Simulation summary

Calculations on Hf2Zr4Ni3Pt3Ge6 in P-4m2 (+0.75% shear strain between [100] and [001]) with PBE (remark: doubtful: it includes the strain energy of another functional's geometry) yield a strain energy per atom of 0.274 meV atom⁻¹.
With MACE-MPA-0 (machine-learned potential), we obtain for a two-dimensional (2D) nanosheet of NbOBrI (biaxial strain ε∥ = -0.75%) a strain energy per atom of 1.206 meV atom⁻¹ and a mean in-plane stress (σxx + σyy)/2 (negative in compression) of -0.717 N/m.
With r2SCAN+rVV10, we obtain for Pb4SSe3 in Imma (remark: doubtful: it includes the strain energy of another functional's geometry) a formation enthalpy of -0.71 eV/atom.
With LDA, we obtain for cinnabar cadmium telluride a volume of 28.9 Å³/atom. Experimentally, CdTe (F-43m) has a volume of 34.01 Å³/atom (diffraction).
Calculations on SrBaHf2O6 in No. 123 with PBEsol (remark: doubtful) yield a directional harmonic mean hole mass ⟨1/mh*⟩⁻¹ of 1.214 mₑ.
Calculations on K2NaFeF6 in No. 225 with PBE yield a min. optical phonon freq. at Γ (imag. as negative) of -46.32 cm^-1.
With MACE-MPA-0 (machine-learned potential), we obtain for hafnium germanate (HfGeO4) in No. 14 a bulk elastic modulus of 185 GPa. In experiments on HfGeO4 (I41/a), the bulk modulus is 242 GPa.
With LDA, we obtain for α-gallium(III) oxide (-1% uniaxial strain parallel to [0001]) a CBM effective mass of 0.24 mₑ. When Ga2O3 (alpha (corundum, rhombohedral), R-3c) is measured, the electron mass is 0.316 m_e (film, along c, infrared ellipsometry).
Calculations on NbSnS4 in No. 10 with r2SCAN yield a mean density of states in a window of roughly ±0.2 eV centred on EF of 0.432 states/eV per atom.
With LDA, we obtain for CuSbF2I2 in No. 99 a mean density of states in a window of roughly ±0.2 eV centred on EF of 0.097 states/eV per atom.
With PET-OMat-S (machine-learned potential), we obtain for CsInMoS4 in F-43m (remark: without LO-TO splitting) a maximum zone-center phonon frequency (no LO-TO splitting) of 436 cm^-1.
Calculations on Cs2LiGaI6 in No. 123 with PBEsol yield a mean density of states in a window of roughly ±0.2 eV centred on EF of 0.238 states/eV per atom.
Calculations on CrMn6SbO12 in C2/m with PBE+U yield a unit-cell edge length a of 10.36 angstrom, a unit cell dimension b of 7.924 angstrom, a lattice parameter c of 7.230 angstrom and a cell angle beta (conventional cell) of 133.0 deg.
Calculations on BaB2S4 in No. 9 (+2.4% (100) biaxial strain) with PBEsol yield a directional harmonic mean hole mass ⟨1/mh*⟩⁻¹ of 1.933 mₑ, a strain energy per atom of 5.422 meV atom⁻¹ and an average in-plane normal stress (+ tensile, − compressive) of 1.791 GPa.
Calculations on lanthanum disilicide (LaSi2) in No. 213 with r2SCAN (remark: doubtful: the cell is unstable against strain in DFT) yield a c11 of -71.78 GPa, a c12 of 159.2 GPa and a c44 of 21.27 GPa.
With MACE-MPA-0 (machine-learned potential), we obtain for Pt5ZnSi in No. 123 a formation enthalpy of -0.51 eV/atom.
With HSE06@PBE, we obtain for InGa2AlO6 in No. 146 (+2% uniaxial strain parallel to [0001]) a computed band-gap energy of 3.93 eV.
Calculations on ordered TiSi0.5Ge1.5 in No. 20 with r2SCAN yield a mean density of states in a window of roughly ±0.4 eV centred on EF of 0.332 states/eV per atom and an energy relative to the C2 ordering of -5.746 meV atom⁻¹.
With PBE, we obtain for Pt3Ga7 in No. 229 a computed band-gap energy of 0.00 eV.
Calculations on CoF2 in P42/mnm with PBEsol yield a min. optical phonon freq. at Γ (imag. as negative) of 76.28 cm^-1.
Calculations on lithium metagermanate (Li2GeO3) in No. 36 (-0.5% (010) biaxial strain) with PBE+D3(BJ) yield a CBM effective mass of 0.53 mₑ.
Calculations on CdHgBr4 in P-4m2 with LDA yield a computed minimum direct band gap of 1.472 eV.
Calculations on zinc-blende gallium(III) phosphide (+1.6% (001) biaxial strain) with GW (G₀W₀@PBE) yield a computed band-gap energy of 1.82 eV. When unstrained GaP (F-43m) is measured, the band gap is 2.24 eV (300 K).
With PBE0@PBE, we obtain for tetragonal zirconium dioxide (+0.5% uniaxial strain parallel to [110]) a computed band-gap energy of 6.75 eV. When unstrained ZrO2 (tetragonal, P42/nmc) is measured, the band gap is 5.8 eV.